DFT results

We ran DFT-HSE06 on BaAu2PbTe4 in I222 and found that its incompressibility is 20 GPa.

We ran DFT-r2SCAN on K$_{2}$CdSnS$_{4}$ in C2, no. 5 (uniaxial strain ε = -0.8% along [010]) and found that its low-frequency dielectric constant is 8.9.

We ran r2SCAN+D4 on InAsO$_{4}$ (indium(III) arsenate) in I4$_{1}$/amd, no. 141 and found that its computed band gap is 2.69 eV.

We ran DFT-r2SCAN on Ta$_{2}$TiMoSi$_{4}$ in Pmm2, no. 25 and found that its formation enthalpy is -0.29 eV per atom.

We ran MACE-MPA-0 (machine-learned potential) on Mg6SnO8 in Fm-3m and found that its atomic volume is 10.9 A^3/atom.

When Cd3HgS2Se2 in R3m (+3% biaxial strain in the (10-10) plane, other dimensions held) is calculated with DFT-PBEsol, the strain-induced change in total energy is 17.49 meV/atom and the half-trace of the in-plane stress tensor (compression negative) is 3.299 GPa.

We ran DFT-HSE06 on Hf$_{2}$WGa$_{3}$ in R$\bar{3}$m, no. 166 and found that its incompressibility is 158 GPa.

When Ag$_{2}$FeSiS$_{4}$ in Fmm2, no. 42 is calculated with TM, the CBM effective mass is 1.58 m₀.

When alpha-oxygen (pressure: 1.5 GPa) is calculated with HSE06+D3(BJ), the magnetization M is 1.00 Bohr magnetons per atom.

When ScGaAlN$_{3}$ in I4mm, no. 107 (biaxial ε$_{∥}$ = +1.5%, (110) plane) is calculated with DFT-r2SCAN, the lowest zone-center optical phonon frequency (negative if imaginary) is -63.11 cm-1.

When MgAgNiAl in F-43m is calculated with DFT-PBEsol, the bulk resistivity at room temperature is 6.3 μΩ cm.

When Sr$_{2}$PdAl$_{2}$Ga in P$\bar{6}$m2, no. 187 is calculated with rSCAN, the N(E) within ~0.2 eV of E$_{F}$ is 0.629 states/eV per atom.

We ran DFT-r2SCAN on Zr$_{2}$VMo$_{2}$ in R$\bar{3}$m, no. 166 and found that its N(E) within ~0.2 eV of E$_{F}$ is 1.100 states/eV per atom.

When Cd3ZnS3Te in Pm (-0.5% biaxial strain in the (010) plane) is calculated with DD-r2SCANH, the computed direct gap E$_{g}$,dir is 2.249 eV.

We ran WC on MnPd in P4/mmm and found that its N(E) within ~0.4 eV of E$_{F}$ is 0.561 states/eV per atom and its maximum local spin moment is 3.530 μB. In the lab, MnPd (CuAuI type, P4/mmm) shows an ordered moment of 4.4 μB (for Mn, 298 K, neutron diffraction).

We ran PET-OMAD-S+D3(BJ) (machine-learned potential) on Ga6P2As3Sb in Pmm2 and found that its Tr(κ$_{L}$)/3 at 300 K is 16.13 W m⁻¹ K⁻¹ and its direction-averaged lattice contribution to the thermal conductivity at 300 K with every element isotopically pure is 16.37 W m⁻¹ K⁻¹.

When Pt7Cu in Fm-3m is calculated with DFT-PBEsol, the atomic volume is 14.6 A^3/atom. Experimentally, Pt7Cu (Fm-3m) has a volume of 14.77 Å³/atom (diffraction).

When HfZr2B6 in P6/mmm is calculated with DFT-HSE06, the atomic volume is 10.1 A^3/atom.

We ran HSE06+D3(BJ) on Sn$_{2}$HfS$_{3}$Se$_{3}$ in P3m1, no. 156 and found that its atomic volume is 22.9 A^3/atom.

We ran DFT (LDA) on MgZn$_{3}$S$_{4}$ in P3m1, no. 156 and found that its formation enthalpy is -1.05 eV per atom.

We ran MACE-MPA-0 (machine-learned potential) on Al$_{3}$BNP$_{3}$ in Cm, no. 8 (pressure: 6 GPa) and found that its atomic volume is 14.8 A^3/atom.

We ran PET-OMat-S (machine-learned potential) on LuPdAs in Pnma, no. 62 and found that its formation enthalpy is -1.14 eV per atom.

We ran SCAN on Zr2InZn6 in P6/mmm (remark: doubtful: it includes the strain energy of another functional's geometry) and found that its formation enthalpy is -0.22 eV per atom.

When HfMoSn2S8 in C2/m is calculated with DFT-HSE06, the N(E) within ~0.4 eV of E$_{F}$ is 0.221 states/eV per atom.